PBEsol run on intermetallic MoRu3Ni2 (Amm2, orthorhombic), +2% [100] uniaxial strain finished: V/N = 12.9 Å³ per atom
PBEsol run on Ba2GeSe4 (P21/m, monoclinic), biaxially strained by +2% in the (100) plane finished: V/N = 30.4 Å³ per atom [experimental value: unstrained Ba2GeSe4 (P21/m): volume 30.72 Å³/atom (diffraction)]
PBEsol run on intermetallic Gd4PtHg2Ga (Pmmm, orthorhombic), -1.5% [010] uniaxial strain finished: V/N = 23.3 Å³ per atom
PET-OMat-S (machine-learned potential) run on ordered YP0.2As0.8 (Immm, orthorhombic), biaxially strained by +2.4% in the (001) plane finished: V/N = 25.2 Å³ per atom
MEAM (force field) run on Cr2Fe (P-3m1) finished: V/N = 11.9 Å³ per atom
MEAM (force field) run on FeCo2Ni (I-4m2), +1.6% biaxial strain in the (001) plane finished: V/N = 11.4 Å³ per atom
HSE06 run on Ga2MnSbO8 (Cmmm, orthorhombic) finished: V/N = 10.2 Å³ per atom
r2SCAN run on In5GaAs3Sb3 (Pmm2, orthorhombic), +1.2% [100] uniaxial strain finished: V/N = 30.9 Å³ per atom
PET-OMat-S (machine-learned potential) run on beta-CuCNS (P63mc, hexagonal), -1.6% [1-100] uniaxial strain finished: V/N = 17.4 Å³ per atom [experimental value: unstrained CuCNS (Pbca): volume 16.53 Å³/atom (diffraction)]
PET-OMAD-S+D3(BJ) (machine-learned potential) run on delafossite InAgO2 finished: V/N = 14.4 Å³ per atom [experimental value: volume 14.63 Å³/atom (diffraction)]
r2SCAN+SOC run on intermetallic AuTl (Pnma, orthorhombic) finished: V/N = 23.4 Å³ per atom
LDA run on Ti3HfO (titanium hafnium oxide) (Pm-3m, cubic) finished: V/N = 14.2 Å³ per atom
HSE06+D3(BJ) run on C8H7Cl4N2O2 (P21/m, monoclinic), pressurized to 3 GPa finished: V/N = 10.4 Å³ per atom [experimental value: C8H7Cl4N2O2 (P21/m) at ambient pressure: volume 11.99 Å³/atom (100 K, diffraction)]
r2SCAN run on intermetallic Pd6NiAu (P4/mmm, tetragonal), spin polarisation off finished: V/N = 14.8 Å³ per atom
MACE-MPA-0 (machine-learned potential) run on ordered ZnS0.5Se0.5 (Cm, monoclinic) finished: V/N = 22.0 Å³ per atom
r2SCAN+D3(BJ)-ATM run on Ca2Ti2SnO8 (calcium titanium tin oxide) (C2/m, monoclinic), +1.5% [001] uniaxial strain finished: V/N = 12.8 Å³ per atom